Computed values

C13H13N3O in Pc was studied in r2SCAN+SOC, where its E_g (r2SCAN+SOC) equals 3.15 eV. I5 K3 Na2 in Immm was studied in r2SCAN+SOC, where its E_g (r2SCAN+SOC) equals 4.19 eV. Within r2SCAN+SOC, B2 Ba1 O6 Zr1 in R-3 is found to have an E_g (r2SCAN+SOC) of 4.87 eV. Bi1 O3 Rh1 in Cmcm was studied in r2SCAN+SOC, where its E_g (r2SCAN+SOC) equals 0.78 eV. In experiments on Bi1 O3 Rh1 (Pnma), the band gap is 1.3 eV (powder, diffuse reflectance). Within r2SCAN+SOC, Fe1 S1 Se1 in Pmn21 is found to have an E_g (r2SCAN+SOC) of 0.99 eV. Within r2SCAN+SOC, Au1 S2 Se1 Sn1 Y1 in Cmcm is found to have an E_g (r2SCAN+SOC) of 0.61 eV. Within r2SCAN+SOC, B2 Mg1 O5 Sr1 in P21/c is found to have an E_g (r2SCAN+SOC) of 5.52 eV. C17H19ClN2O in P-1 was studied in r2SCAN+SOC, where its E_g (r2SCAN+SOC) equals 1.86 eV. B14 Be1 Mg1 in Imma was studied in r2SCAN+SOC, where its E_g (r2SCAN+SOC) equals 1.19 eV. Within r2SCAN+SOC, Bi1 I1 S1 in P21/m is found to have an E_g (r2SCAN+SOC) of 1.04 eV. Measurements on Bi1 I1 S1 (Pnma) find an optical gap of 1.64 eV (optical absorption). Within r2SCAN+SOC, Cl2 H2 Sr1 Yb1 in P4mm is found to have an E_g (r2SCAN+SOC) of 0.13 eV. Within r2SCAN+SOC, C1 Lu2 O5 in Fmm2 is found to have an E_g (r2SCAN+SOC) of 4.62 eV. Within r2SCAN+SOC, Al4 Sr1 Te7 in Pmn21 is found to have an E_g (r2SCAN+SOC) of 1.93 eV. Br4 Ce1 Cl2 Rb2 in C2/m was studied in r2SCAN+SOC, where its E_g (r2SCAN+SOC) equals 1.35 eV. Within r2SCAN+SOC, As2 S3 in R-3m is found to have an E_g (r2SCAN+SOC) of 0.90 eV. As measured, As2 S3 (amorphous) has an optical gap of 2.32 eV (Tauc plot). Au3 K1 Se4 Ti1 in P-43m was studied in r2SCAN+SOC, where its E_g (r2SCAN+SOC) equals 0.21 eV.